First-principles data

| Formula | Symmetry | System | observed | Functional | Remark | Result |
|---|---|---|---|---|---|---|
| ScBi2FeO6 | R3 | +1% biaxial strain parallel to (0001) | - | GGA-PBEsol | - | volume 13.1 Å³ per atom |
| Cd2ZnTe3 | Imm2 | - | - | GGA-PBEsol | - | volume 31.9 Å³ per atom |
| Ta6AlSiC4 | P-6m2 | - | - | r²SCAN | doubtful: it includes the strain energy of another functional's geometry | energy of formation -0.63 eV per atom |
| Li2NiW2O8 | P-1 | - | ordered moment = 1.8 μB (triclinic, for Ni, 1.5 K, neutron powder diffraction) | GGA-PBE | - | largest spin moment on one atom 1.569 μB |
| lead metastannate (PbSnO3) | P4mm | fixed PbTiO3 cell | - | LDA | - | mean electron mass 0.32 electron masses |
| Zn3Pb5O8 | Imm2 | - | - | GGA-PBEsol | - | density 7.468 g/cm³; mean distance to the nearest neighbour 2.100 Å; lattice constant a 5.623 Å; lattice constant b 5.663 Å; lattice constant c 19.00 Å; mean distance from the Zn site to its 4 nearest neighbours 1.995 Å |
| ordered ZnS0.5Se0.5 | P-4m2 | - | - | Stillinger-Weber (force field) | - | volume 21.3 Å³ per atom |
| spinel ZnNi2O4 | - | -2% biaxial strain parallel to (111) | - | GGA-PBEsol | - | lattice constant a 8.108 Å; density 6.157 g/cm³; mean distance to the nearest neighbour 1.911 Å; shortest distance from Zn to its first shell of neighbours 1.936 Å; longest distance from Zn to its first shell of neighbours 1.955 Å; strain normal to the (111) plane 2.070 % |
| Ta3Al5 | Pmmm | +2% biaxial strain in the (001) plane | - | PW91 | - | density of states within about 0.2 eV of the Fermi level 0.558 states/eV per atom; energy relative to the unstrained cell 8.125 meV/atom; mean in-plane stress, positive in tension 3.537 GPa |
| ZrVC2 | C2/m | +1.6% uniaxial strain along [100] | - | GGA-PBE | - | density of states within about 0.2 eV of the Fermi level 0.440 states/eV per atom; energy relative to the unstrained cell 2.672 meV/atom; uniaxial stress, positive in tension 4.944 GPa |
| rock-salt YP | Fm-3m | - | volume = 22.57 Å³/atom (diffraction) | PBE+SOC | - | volume 22.8 Å³ per atom |
| cubic trisilicon tetranitride | - | - | band gap = 4.85 eV (powder, soft X-ray emission and absorption) | GGA-PBE | - | computed smallest direct gap 3.385 eV |
| Mg2PbP2 | P-4m2 | - | - | GGA-PBE | - | energy of formation -0.26 eV per atom |
| CsLiH4SO5 | Cm | +1.5% biaxial strain parallel to (001) | CsLiH4SO5 (Cm): a = 11.927, b = 5.67, c = 4.828 Å (diffraction structure determination, on the paper's own axes) | GGA-PBE | - | lattice constant a 12.32 Å; lattice constant b 5.835 Å; lattice constant c 4.749 Å; density 2.625 g/cm³; mean distance to the nearest neighbour 1.443 Å; shortest distance from Li to its first shell of neighbours 1.960 Å |
| ordered WSe1.5Te0.5 | Pmn21 | - | - | PET-OMat-S+D3(BJ) (machine-learned potential) | - | energy of formation -0.42 eV per atom |
| Pb2SSe | - | sheet, +1.5% biaxial strain in its plane | - | GGA-PBEsol | doubtful | electron affinity 3.25 eV |